Computed values

ZrWN2 in P-6m2
functional: DFT (PBEsol)
density: 11.64 g/cm³
average nearest-neighbour interatomic distance: 2.179 Å
unit-cell parameter a: 2.952 Å
c-axis length: 5.729 Å
Zr-site bond length averaged over the 6 nearest neighbours: 2.330 Å

CoRu3GeSi3 in Pm
functional: DFT (PBEsol)
density: 8.183 g/cm³
average nearest-neighbour interatomic distance: 2.378 Å
unit-cell parameter a: 5.689 Å
unit-cell edge length b: 2.943 Å
c-axis length: 6.290 Å
lattice angle β of the conventional cell: 90.56 degrees

TiTaNb2 in Pmmm
functional: DFT (PBEsol)
density: 10.01 g/cm³
average nearest-neighbour interatomic distance: 2.811 Å
unit-cell parameter a: 3.244 Å
unit-cell edge length b: 4.592 Å
c-axis length: 4.618 Å
Nb-site bond length averaged over the 8 nearest neighbours: 2.816 Å

FeTaTe4 in P-6m2
functional: rev-vdW-DF2
density: 8.230 g/cm³
average nearest-neighbour interatomic distance: 2.706 Å
unit-cell parameter a: 3.631 Å
c-axis length: 13.21 Å
Te-site bond length averaged over the 3 nearest neighbours: 2.706 Å
expt.: FeTaTe4 (α, C2/m): density = 8.358 g/cm³ (single crystal, 295 K, single-crystal X-ray diffraction)

perovskite SrVO3, AFM, alternating (110) planes
functional: DFT (PBEsol)
density: 5.597 g/cm³
average nearest-neighbour interatomic distance: 2.062 Å

CSn2N4 in Pm
functional: DFT (PBE)
density: 5.518 g/cm³
average nearest-neighbour interatomic distance: 1.778 Å
unit-cell parameter a: 7.755 Å
unit-cell edge length b: 3.304 Å
c-axis length: 7.762 Å
lattice angle β of the conventional cell: 112.4 degrees

K3HI2 in P4/mmm
functional: PBE+D3(BJ)
density: 2.475 g/cm³
average nearest-neighbour interatomic distance: 3.089 Å
unit-cell parameter a: 4.754 Å
c-axis length: 11.04 Å
mean first-shell distance at the K site: 3.227 Å

Hg2Zn3S3Se2 in R3m
functional: DFT (PBE)
density: 5.858 g/cm³
average nearest-neighbour interatomic distance: 2.439 Å
unit-cell parameter a: 4.063 Å
c-axis length: 50.65 Å
Hg-site bond length averaged over the 4 nearest neighbours: 2.608 Å

CuAl in P4/mmm
functional: DFT (PBEsol)
density: 5.832 g/cm³
average nearest-neighbour interatomic distance: 2.563 Å
unit-cell parameter a: 2.865 Å
c-axis length: 3.140 Å
Cu-site bond length averaged over the 12 nearest neighbours: 2.664 Å
expt.: CuAl (body-centered orthorhombic): density = 5.13 g/cm³

Pb2ZrNbO6 in Fm-3m, +2.4% biaxial strain in the (001) plane
functional: DFT (PBEsol)
density: 8.145 g/cm³
average nearest-neighbour interatomic distance: 2.198 Å
minimum first-shell distance around Zr: 2.059 Å
distance from Zr to its farthest first-shell neighbor: 2.143 Å
out-of-plane strain ε⊥ for the (001) orientation: -1.379 %

Ga5AlSb6 in P31m
functional: DFT (PBEsol)
density: 5.364 g/cm³
average nearest-neighbour interatomic distance: 2.642 Å
unit-cell parameter a: 7.462 Å
c-axis length: 7.102 Å
Sb-site bond length averaged over the 4 nearest neighbours: 2.647 Å

VNb2TaSi4 in Pmm2
functional: DFT (PBE)
density: 7.148 g/cm³
average nearest-neighbour interatomic distance: 2.606 Å
unit-cell parameter a: 3.221 Å
unit-cell edge length b: 7.945 Å
c-axis length: 4.812 Å
V-site bond length averaged over the 10 nearest neighbours: 2.704 Å

SbInNi2O6 in R3
functional: DFT (PBEsol)
remark: not the ground state
density: 6.798 g/cm³
average nearest-neighbour interatomic distance: 2.014 Å
unit-cell parameter a: 5.225 Å
c-axis length: 13.95 Å
Sb-site bond length averaged over the 6 nearest neighbours: 2.019 Å
expt.: a = 5.217, c = 14.017 Å (trigonal corundum-related Ni3TeO6 type, 295 K, hexagonal setting, X-ray powder diffraction)

Nb2CoCu in Pm
functional: DFT (PBEsol)
density: 9.124 g/cm³
average nearest-neighbour interatomic distance: 2.582 Å
unit-cell parameter a: 2.719 Å
unit-cell edge length b: 4.363 Å
c-axis length: 4.746 Å
lattice angle β of the conventional cell: 94.70 degrees

Pb2SrHfO6 in Fm-3m
functional: DFT (PBEsol)
density: 7.976 g/cm³
average nearest-neighbour interatomic distance: 2.259 Å
unit-cell parameter a: 8.648 Å
Hf-site bond length averaged over the 6 nearest neighbours: 2.024 Å

ordered PbSe0.5Te0.5 in Imma
functional: DFT (PBEsol)
density: 8.396 g/cm³
average nearest-neighbour interatomic distance: 3.096 Å
unit-cell parameter a: 8.862 Å
unit-cell edge length b: 12.52 Å
c-axis length: 8.853 Å

cubic CsPbCl3 in Pm-3m, (001) plane strained biaxially by +0.8%
functional: DFT (PBE)
density: 3.897 g/cm³
average nearest-neighbour interatomic distance: 3.108 Å
minimum first-shell distance around Cs: 4.060 Å
distance from Cs to its farthest first-shell neighbor: 4.081 Å
out-of-plane strain ε⊥ for the (001) orientation: -0.256 %
expt.: unstrained CsPbCl3 (cubic perovskite, Pm-3m): density = 4.168 g/cm³ (323 K, X-ray density)

ZrFe6Ge6 in P6/mmm
functional: DFT (PBE)
density: 7.958 g/cm³
average nearest-neighbour interatomic distance: 2.524 Å
unit-cell parameter a: 5.064 Å
c-axis length: 8.098 Å
Zr-site bond length averaged over the 20 nearest neighbours: 3.097 Å
expt.: a = 5.065, c = 8.057 Å (powder X-ray diffraction)

rock-salt ScN in Fm-3m, +3% uniaxial strain along [001]
functional: DFT (PBE)
density: 4.205 g/cm³
average nearest-neighbour interatomic distance: 2.240 Å
minimum first-shell distance around Sc: 2.240 Å
distance from Sc to its farthest first-shell neighbor: 2.321 Å
⟨ε⊥⟩: -0.590 %
expt.: unstrained ScN (cubic, Fm-3m): density = 4.21 g/cm³ (theoretical (fully dense) density)

NaMoO3 in R-3c, initial structure: R3c
functional: DFT (PBEsol)
density: 4.852 g/cm³
average nearest-neighbour interatomic distance: 2.058 Å
unit-cell parameter a: 5.443 Å
c-axis length: 13.36 Å
shortest interatomic distance involving Mo: 1.933 Å

CuPtMn2 in F-43m
functional: DFT (PBEsol)
remark: not the ground state
density: 11.57 g/cm³
average nearest-neighbour interatomic distance: 2.580 Å
unit-cell parameter a: 5.958 Å
Cu-site bond length averaged over the 8 nearest neighbours: 2.580 Å

wurtzite CdS
functional: DFT (PBE)
density: 4.594 g/cm³
average nearest-neighbour interatomic distance: 2.568 Å
unit-cell parameter a: 4.200 Å
c-axis length: 6.836 Å
shortest interatomic distance involving Cd: 2.568 Å
expt.: density = 4.82 g/cm³ (hexagonal, 298 K), a = 4.135, c = 6.749 Å (wurtzite, from (10-10) surface unit mesh, LEED intensity analysis)

Sc2MgSnO6 in P-6m2
functional: DFT (PBEsol)
density: 4.571 g/cm³
average nearest-neighbour interatomic distance: 2.000 Å
unit-cell parameter a: 3.488 Å
c-axis length: 11.34 Å
Mg-site bond length averaged over the 3 nearest neighbours: 1.989 Å

Co3O4 in Fd-3m, -3% biaxial strain in the (001) plane
functional: DFT (PBE)
density: 6.209 g/cm³
average nearest-neighbour interatomic distance: 1.902 Å
minimum first-shell distance around Co: 1.900 Å
distance from Co to its farthest first-shell neighbor: 1.938 Å
out-of-plane strain ε⊥ for the (001) orientation: 3.253 %
expt.: unstrained Co3O4 (spinel, Fd-3m): density = 6.07 g/cm³